First-principles data

r²SCAN gives the nickel gallium oxide NiGaO3 (#194) (under biaxial strain of -1% in the (11-20) plane) a net magnetization of 0.2 Bohr magnetons per atom. GGA-PBEsol gives the molybdenum indium gallium oxide Mo2InGaO8 (#44) a net magnetization of 0.2 Bohr magnetons per atom. PBEsol+U gives NiYScSiO6 (#146) a net magnetization of 0.2 Bohr magnetons per atom. r²SCAN predicts that RhAu (P4/mmm) has a net magnetization of 0.6 Bohr magnetons per atom. GGA-PBEsol predicts that the vanadium gallium oxide V3GaO8 (#8) has a net magnetization of 0.2 Bohr magnetons per atom. LAK predicts that MnPd2In (Fm-3m) (+1.5% biaxial strain in the (001) plane) has a net magnetization of 1.1 Bohr magnetons per atom. r²SCAN predicts that the Sc-Nb-Mn compound ScNbMn2 (#123) has a net magnetization of 1.2 Bohr magnetons per atom. TM predicts that the Ti-Rh-Ag compound Ti3Rh2Ag (#123) has a net magnetization of 0.2 Bohr magnetons per atom. r2SCAN+SOC gives iron(II) telluride (#194) a net magnetization of 1.4 Bohr magnetons per atom. r²SCAN gives the Mn-Co-In compound Mn2CoIn (#216) (remark: not the ground state) a net magnetization of 2.1 Bohr magnetons per atom. As measured, it has a saturation moment per atom of 0.475 μB (polycrystal, 5 K, SQUID). LDA predicts that L12 Ni3Pd (Pm-3m) has a net magnetization of 0.5 Bohr magnetons per atom. Measurements on Ni0.75Pd0.25 (alloy, Fm-3m) find a saturation moment per atom of 0.59 μB. r²SCAN gives LaNiSb (F-43m) (on the lattice of LuNiSb) a net magnetization of 0.0 Bohr magnetons per atom. r2SCAN+SOC predicts that the Co-Zn compound Co4Zn (#87) (under 16 GPa) has a net magnetization of 1.3 Bohr magnetons per atom. GGA-PBEsol gives MgSm3Y2 (P4/mmm) a net magnetization of 3.3 Bohr magnetons per atom. GGA-PBEsol predicts that LaEr2Ga (P4/mmm) has a net magnetization of 1.2 Bohr magnetons per atom. optB86b-vdW gives Heusler Co2MnGa (#225) (uniaxial strain ∥ [110]: -0.8%) a net magnetization of 1.0 Bohr magnetons per atom. In experiments on unstrained Co2MnGa (cubic Heusler, Fm-3m), the saturation moment per atom is 1 μB. LDA predicts that chromium nitride (#187) (fixed MoN cell) has a net magnetization of 0.0 Bohr magnetons per atom. r2SCAN+rVV10 predicts that Cu2Sb-type manganese aluminum germanide (#129) (uniaxial strain ∥ [001]: +2%, transverse dimensions constant) has a net magnetization of 0.8 Bohr magnetons per atom. In the lab, unstrained MnAlGe (Cu2Sb type, P4/nmm) shows a saturation moment per atom of 0.567 μB. HSE predicts that Sc4Zr2Cr2ON (#139) has a net magnetization of 0.8 Bohr magnetons per atom. WC gives the Mn-Ir compound Mn3Ir (#221) a net magnetization of 2.7 Bohr magnetons per atom. v2-sregTM predicts that Sr3Fe2O5 (Immm) (at 6 GPa) has a net magnetization of 0.6 Bohr magnetons per atom. HISS gives the Ba-Ir-Co compound BaIr2Co (#160) a net magnetization of 0.8 Bohr magnetons per atom. GGA-PBEsol gives the barium strontium nickel sulfide BaSr2NiS4 (#15) (remark: not the ground state) a net magnetization of 0.2 Bohr magnetons per atom. r²SCAN predicts that the Mn-V-Co-Al compound MnVCo6Al4 (#139) (remark: doubtful) has a net magnetization of 0.5 Bohr magnetons per atom. GGA-PBEsol gives MnInNO (#26) (remark: not the ground state) a net magnetization of 1.2 Bohr magnetons per atom. rev-vdW-DF2+SOC gives chromium monogermanide (#198) (under biaxial strain of +1.5% in the (001) plane) a net magnetization of 0.5 Bohr magnetons per atom. HSE gives the cadmium iridium fluoride CdIrF6 (#148) a net magnetization of 0.1 Bohr magnetons per atom. LDA predicts that the Co-Pd-Cu compound CoPdCu (#44) has a net magnetization of 0.7 Bohr magnetons per atom. LDA gives RuIrPbO6 (P312) (at 8 GPa) a net magnetization of 0.0 Bohr magnetons per atom. PBEsol+SOC gives the cesium erbium sulfide CsErS2 (#166) a net magnetization of 0.7 Bohr magnetons per atom. mBEEF gives Rb2VCl3F (#71) (remark: not the ground state) a net magnetization of 0.4 Bohr magnetons per atom. r²SCAN predicts that the cadmium mercury vanadium oxide CdHgVO4 (#8) has a net magnetization of 0.1 Bohr magnetons per atom.